First-principles data

SnSi<sub>2</sub>O<sub>6</sub> (space group C2), (001) plane strained biaxially by -2.4% by revTPSS → computed VBM–CBM gap 3.4 eV
Pb<sub>2</sub>ZrHfSe<sub>6</sub> (space group Cm) by r2SCANh → computed VBM–CBM gap 1.7 eV
ZrS<sub>2</sub> (space group Fm-3m) by hybrid DFT (HSE06) → computed VBM–CBM gap 0.5 eV [expt.: ZrS2 (P-3m1): band gap = 1.7 eV]
β-CoAl, P = 6 GPa by rSCAN → computed VBM–CBM gap 0.0 eV [expt.: CoAl (Pm-3m) at ambient pressure: band gap = 0 eV (metallic, no gap)]
Mo2Se3Te (space group P3m1), +0.8% biaxial strain in the (0001) plane by PBEsol0 → computed VBM–CBM gap 1.7 eV [expt.: Mo2Se3Te (alloy, P63/mmc): optical gap = 1.42 eV (1 layer, photoluminescence peak)]
Cu<sub>5</sub>Co<sub>3</sub> (space group P-6m2) by AM05 → computed VBM–CBM gap 0.0 eV
B2NAs (space group P-4m2), -1.5% uniaxial strain along [001] by rVV10 (remark: doubtful: so small a gap may close between the k-points) → computed VBM–CBM gap 0.1 eV
Lu<sub>2</sub>GaScO<sub>6</sub> (space group P-6m2), uniaxial strain ∥ [1-100]: +3% by vdW-DF2 → computed VBM–CBM gap 2.9 eV
Ru, (10-10) plane strained biaxially by +1.5% by DFT-LDA → computed VBM–CBM gap 0.0 eV [expt.: unstrained Ru (hexagonal, P63/mmc): band gap = 0 eV (a metal, no gap)]
ZrPtGe (space group F-43m), P = 4 GPa by GW (G0W0@PBE) → computed VBM–CBM gap 1.7 eV
CuCoNi<sub>2</sub> (space group F-43m) by DFT-LDA → computed VBM–CBM gap 0.0 eV
In<sub>2</sub>GeSiO<sub>7</sub> (space group Cm) by hybrid DFT (HSE06) → computed VBM–CBM gap 4.3 eV